[vdW-DF3-opt2] K2Te (Fm-3m): volume per atom = 44.2 Å^3/atom [measured: volume 46.50 Å³/atom (diffraction)]
[AM05] half-Heusler titanium nickel tin: incompressibility = 139 GPa [measured: bulk modulus 124.9 GPa]
[HSEsol] indium(III) telluride (Imm2): E_form = -0.40 eV atom⁻¹ [measured: In2Te3 (F-43m): formation enthalpy -47.4 kcal/mol (298 K, combustion calorimetry)]
[rev-vdW-DF2] EuCdGeS4 (Ama2): volume per atom = 23.5 Å^3/atom
[revPBE+D3] Lu5Si3 (P63/mcm): E_form = -0.77 eV atom⁻¹
[PBE0] FeGe(OH)6 (P1): net magnetization = 0.14 μB/atom
[r²SCANh] orthorhombic lead hafnate (Pbam): high-frequency dielectric constant = 5.23
[PET-OMat (a learned potential that was trained on PBE), at its own relaxed structure and not DFT's] Y5Pb3 (P63/mcm): volume per atom = 29.6 Å^3/atom
[DFT-PBEsol] vacancy-ordered double perovskite Rb2TeBr6 (Fm-3m): volume per atom = 34.1 Å^3/atom
[PET-MAD, harmonic, on a structure that the potential relaxed and DFT didn't] tetragonal sodium thioantimonate (remark: without LO-TO splitting): highest Γ-point phonon frequency = 388 1/cm
[r²SCANh] RuIn3 (P42/mnm): volume per atom = 22.3 Å^3/atom
[r²SCANh] Na2In2SiS6 (Cc): calculated smallest direct band-gap energy E_g,dir = 3.51 eV [measured: band gap 3.27 eV (monoclinic)]
[vdW-DF3-opt2] CsGdZnTe3 (Cmcm): calculated band gap = 0.89 eV [measured: band gap 2.12 eV (orthorhombic, approximate)]
[r²SCAN with independent particles and r²SCAN's gap] zinc-blende beryllium telluride, with r2SCAN cell and atomic positions: high-frequency dielectric constant = 7.11 [measured: electronic permittivity 6.9]
[HSEsol] CaTi2O4-type magnesium chromite: Cr spin moment = 2.37 Bohr magnetons [measured: MgCr2O4 (phase not stated): ordered moment 2.63 μB (for Cr, 4.2 K)]
[DFT-r2SCAN] GaMo4S8 (F-43m): calculated smallest direct band-gap energy E_g,dir = 0.26 eV
[DFT-HSE06] siderite (iron carbonate): incompressibility = 118 GPa [measured: bulk modulus 123.7 GPa (siderite)]
[HSE06+D3] scheelite-type BaWO4 (I41/a) (remark: of the electrons alone, at long wavelengths): RI = 1.79, Δn = 0.00132 [measured: refractive index 1.84]
[vdW-DF3-opt2] FeOCl (Pmmn): Fe spin moment = 3.33 Bohr magnetons
[revPBE] kesterite copper zinc germanium selenide: calculated band gap = 0.00 eV [measured: band gap 1.38 eV (powder, diffuse reflectance)]
[r²SCAN-L] thallium vanadium sulfide (I-43m): a = 7.620 Å [measured: a = 7.497 Å (cubic)]
[r²SCAN+rVV10] CsBi3Se5 (Pnma): volume per atom = 32.3 Å^3/atom [measured: volume 32.86 Å³/atom (293 K, diffraction)]
[BLYP] rock-salt ytterbium monoselenide: volume per atom = 27.0 Å^3/atom [measured: volume 22.67 Å³/atom (diffraction)]
[r²SCAN0] SrMg3SiN4 (I41/a): E_form = -1.20 eV atom⁻¹
[r²SCAN0] BaV2O6·H2O (P212121), with r2SCAN cell and atomic positions: calculated smallest direct band-gap energy E_g,dir = 5.81 eV
[HSE06 with spin-orbit coupling] AlVTe2O8 (P21/c), using the r2SCAN-rVV10 relaxed structure: calculated smallest direct band-gap energy E_g,dir = 3.93 eV [measured: band gap 2.9 eV (UV-vis diffuse reflectance)]
[revPBE+D3] fluorite-type lanthanum dihydride (Fm-3m): net magnetization = 0.00 μB/atom
[QSGW with the vertex] Na3Sn2ClF6 (R-3c), on the r2SCAN structure: calculated band gap = 6.49 eV [measured: optical gap 3.88 eV (UV-vis-NIR diffuse reflectance edge)]
[HSE06+D3] arcanite (potassium sulfate): highest zone-centre mode frequency (LO/TO splitting included) = 1230 1/cm
[RPBE] Ni2TiIn (Fm-3m): E_form = -0.32 eV atom⁻¹ [measured: formation enthalpy -114 kJ/mol (298 K, direct reaction calorimetry)]
[r²SCAN+rVV10] WOCl4 (I4) (remark: without LO-TO splitting): highest Γ-point phonon frequency = 820 1/cm
[rev-vdW-DF2] β-tungsten oxide (W10O29): volume per atom = 14.0 Å^3/atom [measured: volume 13.67 Å³/atom (diffraction)]